First-principles data

Formula & Symmetry & System & Theory & Remark & Result & measured \\
\hline
manganese selenide (MnSe) & P$\bar{3}$m1, No. 164 & neutral Mn vacancy, 36-atom cell & revTPSS & doubtful: the moment doesn't fit the electron count, so bands are partly filled on this k-mesh & computed E$_{gap}$ (HOMO-LUMO) 0.000 eV & - \\
bismuth oxytelluride (Bi$_2$O$_2$Te) & I4/mmm, No. 139 & - & DFT-PBE & - & lattice parameter a 4.024 Å; unit-cell parameter c 12.91 Å; crystallographic density D$_x$ 9.178 g/cm³; mean nearest-neighbour (NN) spacing 2.587 Å; shortest interatomic contact 2.367 Å & a = 3.98, c = 12.7 Å (tetragonal layered) \\
MnZnTe2 & P-4m2 & - & revTPSS & - & computed widest band gap in the vicinity of the Fermi level 1.317 eV; computed E$_{gap}$ (HOMO-LUMO) 1.317 eV & MnZnTe2 (alloy, F-43m): optical gap = 2.0 eV (UV-vis-NIR absorption edge) \\
Ni$_3$Sn intermetallic & Pmmn, No. 59 & (100)-oriented surface, 6.4 Å film & DFT-r2SCAN & - & vacuum work function 4.79 eV & - \\
antimony(III) telluride (Sb$_2$Te$_3$) & R$\bar{3}$m, No. 166 & freestanding sheet, 3 layers & DFT (LDA) & - & electron affinity (EA) 4.59 eV & - \\
TiMnZnPb intermetallic & Pmm2, No. 25 & - & PET-OMat-S (machine-learned potential) & without LO-TO splitting & top zone-centre optical mode 207 cm-1 & - \\
WReS$_2$TeSe & Pm, No. 6 & - & vdW-DF & doubtful: it includes the strain energy of another functional's geometry & WReS$_2$Se$_2$–WReS$_2$Te$_2$ mixing energy (Pm endmembers as reference) -1.933 meV per atom & - \\
GeSiN2O & Cm & Ga substituting for Si, 1 in 6 & DFT-PBE & - & ΔE$_{sub}$ 3.99 eV & - \\